First-principles data

Q: What does SevenNet-0 (machine-learned potential) give for ordered Sc₀.₆Al₀.₄N [No. 12]?
A: The atomic volume is 10.4 Å³/atom.

Q: What does PBEsol give for BaSrTiSnO₆ [No. 82]?
A: The atomic volume is 12.9 Å³/atom.

Q: What does MACE-MPA-0 (machine-learned potential) give for Co3Cu2 [Immm]?
A: The atomic volume is 11.4 Å³/atom.

Q: What does PBE give for calcium selenate [No. 88]?
A: The atomic volume is 13.2 Å³/atom.

Task: estimate the MACE-MPA-0 (machine-learned potential) result for ordered Mg₀.₅Zn₀.₅Sc₂S₄ [No. 216].
Answer: atomic volume 21.5 Å³/atom

Task: estimate the PET-OMAD-S (machine-learned potential) result for fluorite-type AuIn₂.
Answer: atomic volume 23.3 Å³/atom
As measured, it has a volume of 22.91 Å³/atom (diffraction).

Q: What does PBE give for Ni2SiGe [Pmc21]?
A: The atomic volume is 13.0 Å³/atom.

Task: estimate the AM05 result for cubic niobium-tin.
Answer: atomic volume 18.3 Å³/atom
Experiment gives it a volume of 18.42 Å³/atom (diffraction).

Q: What does MACE-MPA-0 (machine-learned potential) give for tetragonal diiron arsenide?
A: The atomic volume is 13.0 Å³/atom.
As measured, Fe2As (P4/nmm) has a volume of 13.10 Å³/atom (diffraction).

Task: estimate the PBEsol result for HfWN₂O₂ [No. 7].
Answer: atomic volume 10.7 Å³/atom

Q: What does rigid-ion Morse (force field) give for Ba₃ZrTi₂O₉ [No. 164]?
A: The atomic volume is 13.4 Å³/atom.

Task: estimate the LDA result for omega-titanium.
Answer: atomic volume 15.9 Å³/atom
In experiments on Ti (P63/mmc), the volume is 17.64 Å³/atom (diffraction).

Q: What does PBEsol give for Y₃AlO₆ [No. 8]?
A: The atomic volume is 13.9 Å³/atom.

Q: What does PBEsol give for BiVO4 [P4/nbm]?
A: The atomic volume is 12.5 Å³/atom.
In the lab, BiVO4 (Pbcn) shows a volume of 13.51 Å³/atom (diffraction).

Task: estimate the SevenNet-0+D3(BJ) (machine-learned potential) result for CdInAlO₄ [No. 160].
Answer: atomic volume 12.5 Å³/atom

Q: What does PBE+D3(BJ) give for alpha-tin monoxide?
A: The atomic volume is 17.5 Å³/atom.
In the lab, it shows a volume of 18.13 Å³/atom (296 K, diffraction).